Formula & Space group & System & Functional & Remark & Result & measured \\
\hline
CoPdAu2In & P3m1 & - & SCAN & not the ground state; doubtful: it includes the strain energy of another functional's geometry & formation energy -0.15 eV per atom & - \\
Zr$_7$Cr & Cmmm & fixed Ta$_7$Cr cell & DFT-PBEsol & without LO-TO splitting & highest zone-center phonon 244 cm⁻¹ & - \\
PNSe & P3$_2$ & - & DFT-r2SCAN & - & calculated smallest direct gap 2.233 eV & - \\
Mg4CdZnS6 & P2/m & - & PET-MAD-S 1.6 (machine-learned potential) & without LO-TO splitting & highest zone-center phonon 384 cm⁻¹ & - \\
Cr$_2$Pt$_3$ & I4/mmm & - & r2SCAN+SOC & - & density of states within about 0.2 eV of the Fermi level 1.000 states/eV per atom; largest spin moment on one atom 2.687 μB; largest orbital moment on one atom, in size 0.058 μB & - \\
Cu2AuAsSe4 & I-42m & - & DFT-HSE06 & - & formation energy -0.15 eV per atom & - \\
Mg$_2$ZnPb$_3$Se$_3$Te$_3$ & P31m & - & DFT-PBEsol & - & formation energy -0.58 eV per atom & - \\
KNa2As & Fm-3m & - & DFT-HSE06 & - & volume 24.9 Å³ per atom & - \\
ReMoS$_3$Te & P3m1 & - & r2SCAN+D3(BJ) & without LO-TO splitting & highest zone-center phonon 461 cm⁻¹ & - \\
RbRhS$_2$ & R$\bar{3}$m & - & DFT-PBEsol & - & shear modulus (Hill average) 39.19 GPa; Young's modulus (Hill average) 99.35 GPa; elastic constant C11 153.3 GPa; elastic constant C12 46.50 GPa; elastic constant C13 42.53 GPa & - \\
LaScO$_3$ & Imma & - & QSGW & - & calculated band gap 6.75 eV & LaScO3 (Pnma): band gap 6.0 eV (onset of optical conductivity) \\
RuNiCu & P4mm & - & DFT-r2SCAN & - & density of states within about 0.2 eV of the Fermi level 0.945 states/eV per atom; spin polarisation near the Fermi level 1.17 %; largest spin moment on one atom 1.283 μB & - \\
TaV$_3$ & Fm$\bar{3}$m & - & DFT-r2SCAN & - & volume 14.5 Å³ per atom & - \\
PdAl$_2$ & Fm$\bar{3}$m & +1.2% equibiaxial strain in (001) & DFT-PBEsol & - & volume 17.2 Å³ per atom & - \\
beta-MoB2 & R-3m & - & DFT-r2SCAN & - & lattice constant a 3.012 Å; lattice constant c 20.88 Å; density 7.137 g/cm³; mean distance to the nearest neighbour 1.933 Å; shortest distance from B to its first shell of neighbours 1.740 Å; longest distance from B to its first shell of neighbours 1.847 Å & a = 3.01 Å (synchrotron XRD at 0.3 GPa), density 7.12 g/cm³ (rhomb) \\
ZnAs & P$\bar{1}$ & - & DFT-PBEsol & - & volume 20.3 Å³ per atom & ZnAs (Pbca): volume 19.46 Å³/atom (100 K, diffraction) \\
CsKCd2As2 & P4mm & - & WC & doubtful: the gap is so narrow that the bands may be inverted & hole mass (harmonic mean over directions) 0.390 m_e & - \\
Ba$_5$Ta$_4$O$_{15}$ & P$\bar{3}$m1 & uniaxial strain ∥ [1$\bar{1}$00]: +0.8% & r2SCAN50 & - & calculated band gap 7.91 eV & Ba5Ta4O15 (P-3m1): band gap 4.06 eV (undoped) \\
AgRhSe$_2$ & R$\bar{3}$m & - & PBEsol+DMFT & - & calculated band gap 0.00 eV & - \\
alpha-SrSiO3 & C2/c & +3.6% biaxial strain in the (001) plane & DFT-r2SCAN & - & lattice constant a 12.79 Å; lattice constant b 7.410 Å; lattice constant c 10.66 Å; density 3.501 g/cm³; mean distance to the nearest neighbour 1.795 Å; shortest distance from Si to its first shell of neighbours 1.591 Å & SrSiO3 (C2/c): a = 12.305, b = 7.129, c = 10.861 Å (single crystal, single-crystal diffraction, on the paper's own axes); unstrained SrSiO3 (monoclinic, C2/c): density 3.65 g/cm³ \\
MoCoAl2 & P4/mmm & - & optB88-vdW & not the ground state; doubtful & volume 13.8 Å³ per atom & - \\
VS2 & R-3m & on the lattice of NbS2 & DFT-HSE06 & - & largest spin moment on one atom 1.220 μB & - \\
SiBr$_2$Cl & C2/m & - & DFT (LDA) & - & calculated band gap 4.03 eV & - \\
L12 NbZn$_3$ & Pm$\bar{3}$m & - & SCAN & - & volume 14.6 Å³ per atom & volume 15.22 Å³/atom (diffraction) \\
beta-BeO & - & +3% equibiaxial strain in (110) & MACE-MPA-0 (machine-learned potential) & - & energy relative to the unstrained cell 16.92 meV/atom; mean in-plane stress, positive in tension 11.96 GPa & - \\
Hg3SeTe2 & Imm2 & on the lattice of Cd3SeTe2 & WC & - & calculated band gap 0.00 eV & - \\
ordered MgS$_{0.5}$Se$_{0.5}$ & P$\bar{4}$m2 & +1% equibiaxial strain in (100) & DFT-r2SCAN & - & lowest optical phonon at the zone centre (negative if imaginary) 108.3 cm⁻¹; mean lattice thermal conductivity at 300 K 20.74 W/(m K); lattice thermal conductivity across the c axis at 300 K 22.27 W/(m K); lattice thermal conductivity along the c axis at 300 K 17.68 W/(m K); mean lattice thermal conductivity at 300 K with a single isotope of each element 22.22 W/(m K) & - \\
CsCl-type RhIn & Pm-3m & - & optB88-vdW & without LO-TO splitting & highest zone-center phonon 160 cm⁻¹ & - \\
Tl$_2$MnSnS$_4$ & I$\bar{4}$2m & - & DFT-PBEsol & - & volume 23.9 Å³ per atom & - \\
wurtzite ZnO & P63mc & +0.5% uniaxial strain along [1-100] & DFT-PBEsol & - & calculated band gap 0.70 eV & unstrained ZnO (wurtzite, P63mc): band gap 3.37 eV (bulk) \\
La2Cr4Si3GeC2 & I4mm & - & DFT-PBEsol & - & formation energy -0.48 eV per atom & - \\
Fe4SbAs & Imma & - & PBEsol+DMFT & - & calculated band gap 0.00 eV & - \\